Simulation summary

Crystal	Space group	Case	Functional	Remark	Result	experimental value
MnCoAlIn	Imma	-	PBEsol	doubtful: it includes the strain energy of another functional's geometry	alloy formation enthalpy from the P4/mmm parent compounds MnCoAl₂ and MnCoIn₂ 100.3 meV/atom	-
monoclinic manganese thiophosphate (MnPS₃)	C2/m, #12	-	r2SCAN+rVV10	not the ground state	max. atomic spin moment m_s 4.382 μB	ordered moment 4.43 μB (monoclinic layered, antiferromagnetic, for Mn, neutron powder diffraction)
rocksalt tantalum(IV) carbide	-	-	LDA	-	electronic density of states near the Fermi level (within about 0.2 eV) 0.320 states/eV per atom; average band velocity magnitude at E_F 9.505 10⁵ m/s	-
orthorhombic ordered Cd₀.₅Hg₀.₅S₀.₇₅Se₀.₂₅	Pmm2, #25	-	PBE	doubtful	E_f -0.38 eV/atom	-
tetragonal CoCu₂(100) slab	I4/mmm, #139	3.7 Å thick layer	PBE	-	electronic density of states near the Fermi level (within about 0.2 eV) 0.645 states/eV per atom; spin polarization around the Fermi energy -49.94 %; max. atomic spin moment m_s 1.888 μB	-
PtPdZn2	Pmmm	(110) surface, 8.7 Å film	PBE	-	vacuum work function 4.80 eV	-
tetragonal ordered Cd₀.₅Zn₀.₅Se	P-4m2, #115	neutral point defect Cd_Zn, (001)-oriented, in-plane biaxial strain of +3%, supercell size 32 atoms	PBEsol	-	mean radial displacement of the defect's first coordination shell (positive outward) 0.158 Å; maximum host-atom displacement 0.158 Å	-
HfTiO4	C2/m	-	PBEsol	-	cell length a 12.64 Å; b lattice parameter 3.863 Å; lattice parameter c 6.738 Å; mass density 6.127 g cm⁻³; average distance from each atom to its closest neighbor 1.904 Å; cell angle beta (conventional cell) 107.0 °	HfTiO4 (Pbcn): density 7.21 g/cm³
orthorhombic Si₂CGe(100) slab	Pmn2₁, #31	6.7 Å thick layer	PBEsol	-	valence band maximum below the vacuum level 4.97 eV	-
Ge5Si	P3m1	-	PBE	-	cell length a 4.039 Å; lattice parameter c 9.888 Å; mass density 4.650 g cm⁻³; average distance from each atom to its closest neighbor 2.460 Å; closest contact distance among atoms other than hydrogen 2.430 Å	-
KLiTi4O8	F-43m	neutral O interstitial, 28-atom cell, from the pure elements	MACE-MPA-0 (machine-learned potential)	-	formation energy -3.80 eV	-
monoclinic YCI	C2/m, #12	ultrathin sheet, 2-layer slab	r2SCAN	-	vacuum work function 4.36 eV	-